Al2GeTe (space group I-42d) (+2.25% shear strain between [100] and [001]) was studied in B3LYP+SOC, where its theoretical min. direct gap equals 2.078 eV. PbSi4O9 (space group C2) was studied in r2SCAN, where its theoretical min. direct gap equals 3.943 eV. Within PBEsol, orthorhombic F$_{7}$Ga$_{2}$K (space group Cmmm) is found to have a theoretical min. direct gap of 4.007 eV. Within rVV10, monoclinic Au$_{4}$H$_{4}$S$_{3}$Se (space group Cm) is found to have a theoretical min. direct gap of 1.861 eV. Cd4Zn3S6Se (space group R3m) was studied in PBEsol, where its theoretical min. direct gap equals 0.670 eV. Within DD-r2SCANH+SOC, orthorhombic Li$_{2}$Rb$_{2}$SeTe (space group Imma) (under uniaxial strain of +2% in the [001] direction, other dimensions fixed) is found to have a theoretical min. direct gap of 3.824 eV. barium nickelate (space group P6_3mc) ((0001) biaxial strain, ε = -1%) was studied in WC, where its theoretical min. direct gap equals 1.208 eV. Within vdW-DF3-opt2, monoclinic BiO$_{2}$ (space group C2/c) (under uniaxial strain of -2.4% in the [100] direction, other dimensions fixed) is found to have a theoretical min. direct gap of 1.246 eV. Measurements on unstrained BiO2 (C2/c) find an optical gap of 2.0 eV (at an unstated temperature). Within B3LYP+SOC, rhombohedral F$_{6}$HgPd (space group R$\bar{3}$) (fixed NiHgF$_{6}$ cell) is found to have a theoretical min. direct gap of 4.000 eV. Within DD-RSH-CAM, chalcopyrite ZnSiAs2 (space group I-42d) (at 3 GPa) is found to have a theoretical min. direct gap of 1.632 eV. Experiment gives ZnSiAs2 (I-42d) at ambient pressure a smallest direct gap of 2.13 eV (300 K, A transition, electroreflectance). cubic CaF$_{6}$Ti (space group Fm$\bar{3}$m) was studied in M06-SX, where its theoretical min. direct gap equals 7.904 eV. tetragonal HfO$_{2}$ (under +3.6% shear between [001] and [110]) was studied in HSE06, where its theoretical min. direct gap equals 6.449 eV, its elastic strain energy equals 1.019 meV/atom and its shear component of the stress tensor equals 0.823 GPa. Experiment gives unstrained HfO2 (phase not stated) a smallest direct gap of 5.9 eV. orthorhombic F$_{3}$Sb (space group Ama2) (at 1 GPa) was studied in DD-RSH-CAM, where its theoretical min. direct gap equals 8.010 eV. tetragonal CaH$_{6}$Mg$_{2}$ (space group P4/mmm) ((110) in-plane biaxial strain of +2.4%) was studied in PBEsol, where its theoretical min. direct gap equals 2.172 eV. high-temperature tetragonal NbO$_{5}$P (+1.6% biaxial strain parallel to (100), zero out-of-plane strain) was studied in DD-RSH-CAM, where its theoretical min. direct gap equals 7.018 eV. Within r2SCAN0, trigonal Al$_{6}$AsN$_{5}$ (space group P31m) is found to have a theoretical min. direct gap of 5.076 eV.